r²SCAN predicts that Ni₂VSi in P2₁/m (at 5 GPa) has a longest Ni–X distance (X = first-shell neighbor) of 2.742 angstrom and a volume change of -2.206 %.
GGA-PBEsol predicts that ErTiSi in P4/nmm has a lattice parameter a of 3.983 angstrom, a c-axis lattice parameter of 7.528 angstrom, a mass density of 6.765 g cm⁻³, a mean NN distance of 2.751 angstrom, a distance from silicon to the closest atom in its first coordination shell of 2.662 angstrom and a longest Si–X distance (X = first-shell neighbor) of 3.195 angstrom. As measured, it has a = 4.003 Å (powder X-ray diffraction).